{"compound": "rocksalt scandium mononitride", "space_group": "Fm-3m, no. 225", "method": "MACE-MPA-0 (machine-learned potential)", "bulk modulus B [GPa]": 191, "measured": "bulk modulus 221 GPa (powder, synchrotron XRD in a diamond anvil cell to 53.9 GPa)"}
{"compound": "NaLiTaO2", "space_group": "Cm, no. 8", "method": "PET-OMat-S (machine-learned potential)", "bulk modulus B [GPa]": 80}
{"compound": "ordered Mg0.5Zn1.5CuO3", "space_group": "R3, no. 146", "method": "SevenNet-l3i5 (machine-learned potential)", "bulk modulus B [GPa]": 114}
{"compound": "ordered AlSe0.5S0.5", "space_group": "P-6m2, no. 187", "method": "PET-MAD-S 1.6+D3(BJ) (machine-learned potential)", "bulk modulus B [GPa]": 33}
{"compound": "ordered GaP0.8As0.2", "space_group": "R3m, no. 160", "method": "MACE-MPA-0+D3(BJ) (machine-learned potential)", "bulk modulus B [GPa]": 83}
{"compound": "zincblende magnesium selenide", "method": "r²SCAN+D4", "bulk modulus B [GPa]": 51, "measured": "MgSe (Fm-3m): bulk modulus 62.8 GPa (powder, energy-dispersive X-ray diffraction under pressure)"}
{"compound": "ordered Cd0.5Zn0.5S", "space_group": "R3m, no. 160", "method": "PBEsol", "bulk modulus B [GPa]": 68}
{"compound": "KLaNBr", "space_group": "R3m, no. 160", "method": "PET-OMat-S+D3(BJ) (machine-learned potential)", "bulk modulus B [GPa]": 45}